Compound & Symmetry & Functional & Remark & Result & measured \\
\hline
CsCu2Cl3 & Cmcm, No. 63 & r2SCAN+rVV10 & - & calculated bandgap 2.05 eV & CsCu2Cl3 (Cmcm): optical gap 4.33 eV (film, 90 K, optical absorption) \\
K2C2O5 & P1 & DFT (r2SCAN) & - & cell volume per atom 15.8 Å^3/atom & - \\
P4N3Cl11 & P1 & r2SCAN+D4 & - & crystal lattice energy 130.4 kJ mol⁻¹ & - \\
Bi2O3 & P-42_1c, No. 114 & DFT (r2SCAN) & - & ρ_calc 8.91 g/cm3; formation energy ΔE_cp relative to the most competing phases 8 meV per atom; atomization energy per atom 3.89 eV atom⁻¹ & density 9.14 g/cm³ (β, tetragonal); Bi2O3 (P21/c): cohesive energy 1735.6 kJ/mol (298.15 K, enthalpy of atomisation at 298 K) \\
CsCeNi4As4 & P4/mmm, No. 123 & DFT (r2SCAN) & - & max. atomic moment 0.88 Bohr magnetons; abs((N_↑ − N_↓)/(N_↑ + N_↓)) at E_F 2 % & - \\
NbSi & Pnma & DFT (r2SCAN) & - & net magnetization 0.00 Bohr magnetons per atom & - \\
BaPb2TeO6 & R-3, No. 148 & r2SCANh & - & calculated bandgap 4.15 eV & - \\
CrN2 & Fd-3m, No. 227 & DFT (r2SCAN) & the magnetic order is undecided & net magnetization 0.00 Bohr magnetons per atom & - \\
Fe2B2O5 & P-1, No. 2 & DFT (r2SCAN) & - & ρ_calc 3.94 g/cm3; atomization energy per atom 5.98 eV atom⁻¹ & - \\
IrAsP & P2_1/c, No. 14 & DFT (r2SCAN) & - & calculated bandgap 0.41 eV & - \\
YScSe3 & Pnma & DFT (r2SCAN) & - & formation energy -2.06 eV atom⁻¹ & - \\
Rb4LiYO4 & I222, No. 23 & DFT (r2SCAN) & - & formation energy -1.89 eV atom⁻¹ & - \\
PrZn2 & Imma & DFT (PBE) & - & ρ_calc 6.84 g/cm3; formation energy ΔE_cp relative to the most competing phases -34 meV per atom; density of states at the Fermi level 0.87 per eV per atom & - \\
KCuMnF6 & Pccm, No. 49 & DFT (r2SCAN) & - & cell volume per atom 13.8 Å^3/atom & - \\
BeF2 & Fd-3m, No. 227 & hybrid DFT (HSE06) & - & calculated minimum direct energy gap 9.92 eV; ρ_calc 1.73 g/cm3; formation energy ΔE_cp relative to the most competing phases -1995 meV per atom & BeF2 (amorphous): density 1.986 g/cm³ (298 K) \\
VBO3 & C2/c, No. 15 & DFT (PBE) & - & max. atomic moment 1.15 Bohr magnetons; spontaneous magnetization 0.18 T; abs((N_↑ − N_↓)/(N_↑ + N_↓)) at E_F 53 %; E(lowest non-FM order) − E(FM) 1 meV per magnetic atom & VBO3 (R-3c): saturation moment per atom 0.362 μB (single crystal, static magnetisation) \\